MnGaN2 (space group Pna21), double counting: fixed, bands: r2scan, kelvin: 600 by r²SCAN+DMFT at 600 K with a fixed double counting, paramagnetic, with an assumed rate for phonons → resistivity at 600 K by DMFT 364 μΩ cm, paramagnet's Seebeck coefficient at 600 K by DMFT -7 μV/K
Sn2Ta2O9 (space group No. 10) by HSE → calculated least direct gap 4.42 eV, calculated band gap with spin-orbit coupling 3.69 eV
NiCo2Se4 (space group No. 227), spin-orbit: if heavy by phonons alone in r²SCAN, at 300 K → phonon-limited resistivity at 300 K in r2SCAN, with any correction for spin-orbit coupling 45.85 μΩ cm, mean free path of electrons at 300 K in r2SCAN, with any correction for spin-orbit coupling 7.8 nm
BaCd17Pb (space group No. 160) by r²SCAN → density 8.26 g/cm³, energy above competing phases 47 meV/atom, cohesive energy 1.30 eV/atom, states at Fermi level 0.35 per eV per atom
TaW (space group No. 221) by r²SCAN → shear modulus 72 GPa, Young's modulus 197 GPa
MoRe3C2 (space group No. 187) by r²SCAN → root-mean-square Fermi velocity 5.33 10⁵ m/s, plasma frequency along a 4.41 eV, plasma frequency along b 4.41 eV, plasma frequency along c 3.73 eV
MoRe2Os (space group No. 25) by r²SCAN → volume 14.8 Å³ per atom
ZnTeO4 (space group No. 13) by r²SCAN → bulk modulus 148 GPa
ZrSn2O6 (space group No. 65), temperature: 300 by Boltzmann equation in the hybrid HSE06 → mean lattice thermal conductivity in HSE06 at 300 K 26.4 W/(m K), lattice thermal conductivity in its worst direction at 300 K by the Boltzmann equation in HSE06 21.04 W/(m K), ratio of the best direction's lattice thermal conductivity to the worst's at 300 K by the Boltzmann equation in HSE06 1.71, mean width of the phonons, as a share of their frequency, at 300 K by the Boltzmann equation in HSE06 1.10 %, share of the lattice thermal conductivity that is tunnelling between modes at 300 K by the Boltzmann equation in HSE06 3.00 %
Ti3S4 (space group No. 176) by GGA-PBEsol → density 3.54 g/cm³, energy above competing phases -20 meV/atom, states at Fermi level 0.24 per eV per atom [experiment: Ti3S4 (phase not stated): density = 3.75 g/cm³]
C17H50Br (space group No. 1), wavelength: 633, thickness: 10 by r²SCAN → contrast of the reflectance between polarisations at 633 nm 72 points
Li2IrH3 (space group Immm) by GGA-PBEsol → shear modulus 49 GPa, Young's modulus 122 GPa
Tl2VO3 (space group No. 62) by r²SCAN+U → shear modulus 8 GPa, Young's modulus 20 GPa
K2CdZnP2 (space group Pmm2) by r²SCAN+rVV10 → net magnetic moment 0.00 μB per atom
In12Sb10S3 (space group No. 146), temperature: 300 by Boltzmann equation in PET-MAD, on a structure that the potential relaxed and DFT didn't → mean lattice thermal conductivity at 300 K by the Boltzmann equation in a learned potential 3.88 W/(m K), lattice thermal conductivity in its best direction at 300 K by the Boltzmann equation in a learned potential 3.90 W/(m K), lattice thermal conductivity in its worst direction at 300 K by the Boltzmann equation in a learned potential 3.87 W/(m K), ratio of the best direction's lattice thermal conductivity to the worst's at 300 K by the Boltzmann equation in a learned potential 1.01, mean lattice thermal conductivity with one isotope of each element at 300 K by the Boltzmann equation in a learned potential 3.89 W/(m K), mean width of the phonons, as a share of their frequency, at 300 K by the Boltzmann equation in a learned potential 1.43 %
Mg6B2N (space group No. 187) by r²SCAN → resistivity at 300 K of a square wire 8 nm wide in r2SCAN 23.6 μΩ cm
YIrGe (space group No. 62) by r²SCAN → formation energy -1.02 eV per atom
AlB2-type CaSi2 by r²SCAN → density 2.62 g/cm³, cohesive energy 4.14 eV/atom, states at Fermi level 0.508 per eV per atom [experiment: CaSi2 (hexagonal, R-3m): density = 2.456 g/cm³]
pyrochlore La2Ir2O7, double counting: following, bands: r2scan, kelvin: 600 by r²SCAN+DMFT at 600 K (remark: with mostly assumed scattering) → paramagnet's electronic thermal conductivity at 600 K by DMFT 2.9 W/(m K)
Y2MgAg6 (space group No. 139) by r²SCAN → root-mean-square Fermi velocity 7.11 10⁵ m/s, plasma frequency along a 5.03 eV, plasma frequency along b 5.03 eV, plasma frequency along c 4.13 eV
Fe2VAl (space group Fm-3m), temperature: 300 by HSE → lattice thermal conductivity in its best direction at 300 K by the Boltzmann equation in HSE06 104.75 W/(m K), mean lattice thermal conductivity with one isotope of each element at 300 K by the Boltzmann equation in HSE06 117.17 W/(m K), share of the heat-carrying phonons' scattering that is by four-phonon collisions at 300 K by the Boltzmann equation in HSE06 7.0 %, free path beyond which half of the heat is carried at 300 K by the Boltzmann equation in HSE06 76.6 nm, lattice thermal conductivity along a at 300 K by the Boltzmann equation in HSE06 104.75 W/(m K), lattice thermal conductivity along b at 300 K by the Boltzmann equation in HSE06 104.75 W/(m K) [experiment: thermal conductivity = 22.8 W/(m K) (polycrystal, 300 K, less the electrons' part, measured total less the Wiedemann-Franz part)]
TaW6 (space group No. 166), (10-14) face by r²SCAN+D4 → surface energy 4.03 J/m²
Ga3GeCN3 (space group No. 31) by evGW0 from r²SCAN → least direct gap by evGW0 3.44 eV
YMnCu4 (space group F-43m) by GGA-PBEsol → phonon-limited resistivity at 300 K along the best direction 24.62 μΩ cm, mean spin polarisation of a current that phonons alone scatter 35 %, size of the mean spin polarisation of a current that phonons alone scatter 35 %, largest spin polarisation along any direction of a current that phonons alone scatter 35 %